DFT results

[r2SCAN+rVV10] r-BN (R3m), isolated sheet, 1 layer: electron affinity = 0.86 eV; vs experiment: BN (cubic, F-43m): electron affinity -0.3 eV
[revPBE] InTe, film, in (110) orientation,, about 13 Å thick: vacuum work function = 4.19 eV
[PBE0@PBE] MgZn3O4 (P-43m): theoretical band gap = 3.73 eV; vs experiment: MgZn3O4 (alloy, P63mc): band gap 3.83 eV (film, optical absorption)
[LDA] TiSTe (P3m1), isolated sheet, 3 layers: vacuum work function = 5.38 eV
[PBE] Rb2Sn2O3 (R-3m): cell length a = 6.242 angstrom, c lattice constant = 15.36 angstrom; vs experiment: a = 6.086, c = 15.101 Å (diffraction)
[PBE0] Ga2AlAs3 (P3m1), neutral As-site vacancy (next to 1 Al and 3 Ga), 24-atom cell (remark: doubtful: the step to a band edge, which was taken from another method's bands, may not hold here): theoretical HOMO-LUMO energy gap ΔEHL = 0.000 eV
[r²SCAN] Ga4PAsSb2 (P1), neutral Ga-on-Sb antisite (site 1 of 2), 32-atom cell, from the pure elements: E_f = 1.19 eV
[MS2] TaNbWC3 (I4mm), (1 1 0) slab, 4.4 Å film: vacuum work function = 3.61 eV